Computed values

At the HSE06 level, HfMn2Sb2 in I4/mmm (remark: without LO-TO splitting) shows a top optical phonon of 256 cm⁻¹.
According to PET-OMat-S (machine-learned potential), B2 AgSc in Pm-3m (+1% biaxial strain in the (001) plane) (remark: without LO-TO splitting) has a top optical phonon of 158 cm⁻¹.
According to PET-MAD-S 1.6 (machine-learned potential), Au₂CuGa in Fm3̄m (remark: without LO-TO splitting) has a top optical phonon of 139 cm⁻¹.
At the PET-MAD-S 1.6 (machine-learned potential) level, Y₄AsSb₂Se in P2/m (remark: without LO-TO splitting) shows a top optical phonon of 178 cm⁻¹.
At the SevenNet-l3i5 (machine-learned potential) level, cerium gallate in R3̄c (remark: without LO-TO splitting) shows a top optical phonon of 663 cm⁻¹.
According to PET-OMat-S (machine-learned potential), MnTiSb₂ in P3̄m1 (remark: without LO-TO splitting) has a top optical phonon of 231 cm⁻¹.
According to SevenNet-l3i5 (machine-learned potential), MnCu₁₄Ge in P4/mmm (remark: without LO-TO splitting) has a top optical phonon of 259 cm⁻¹.
At the LDA level, HgCdSeTe in R3m (remark: without LO-TO splitting) shows a top optical phonon of 189 cm⁻¹.
According to PBEsol, TaW₂Cu in Fm3̄m (remark: without LO-TO splitting) has a top optical phonon of 193 cm⁻¹.
According to MACE-MPA-0 (machine-learned potential), a 2D sheet of As₅P (remark: without LO-TO splitting) has a top optical phonon of 292 cm⁻¹.
At the rev-vdW-DF2 level, WTaS₄ in P6̄m2 (remark: without LO-TO splitting) shows a top optical phonon of 410 cm⁻¹.
According to PBEsol, Mn₂OsSi in F4̄3m (remark: without LO-TO splitting) has a top optical phonon of 334 cm⁻¹.
At the PBEsol level, Hf₂RePt in P4/mmm (remark: without LO-TO splitting) shows a top optical phonon of 199 cm⁻¹.
At the vdW-DF-C09 level, La₂SnBr₂ in P3̄m1 (remark: without LO-TO splitting) shows a top optical phonon of 155 cm⁻¹.
At the SevenNet-l3i5 (machine-learned potential) level, Ru3Ni5 in Cmmm (remark: without LO-TO splitting) shows a top optical phonon of 278 cm⁻¹.
According to r2SCAN, ordered Hg₀.₂₅Zn₀.₇₅S in P3m1 (+2% biaxial strain in the (0001) plane, other dimensions held) (remark: without LO-TO splitting) has a top optical phonon of 324 cm⁻¹.
According to MACE-MPA-0 (machine-learned potential), CaZn2O3 in I-4m2 (remark: without LO-TO splitting) has a top optical phonon of 469 cm⁻¹.
At the MACE-MPA-0 (machine-learned potential) level, Zr3NbMn4 in Pmmm (remark: without LO-TO splitting) shows a top optical phonon of 200 cm⁻¹.
At the PET-OMat-S (machine-learned potential) level, La₂MnAlSe₆ in Fm3̄m (remark: without LO-TO splitting) shows a top optical phonon of 287 cm⁻¹.
At the r2SCAN level, ZrAuSb in Pnma (remark: without LO-TO splitting) shows a top optical phonon of 184 cm⁻¹.
When unstrained TiO2 (anatase, I41/amd) is measured, the highest zone-centre phonon is 639 cm⁻¹ (powder, Raman). At the PBEsol level, anatase titanium dioxide in I4₁/amd (-1% biaxial strain in the (001) plane) (remark: without LO-TO splitting) shows a top optical phonon of 645 cm⁻¹.
At the PET-OMat-S (machine-learned potential) level, Sc₅Co₄Sn in P4/mmm (remark: without LO-TO splitting) shows a top optical phonon of 304 cm⁻¹.
At the MACE-MPA-0 (machine-learned potential) level, Ti₄CrC₂N₃ in I4mm (remark: not the ground state; without LO-TO splitting) shows a top optical phonon of 697 cm⁻¹.
According to MACE-MPA-0 (machine-learned potential), Ca2Y3TiO8 in Cm (remark: without LO-TO splitting) has a top optical phonon of 561 cm⁻¹.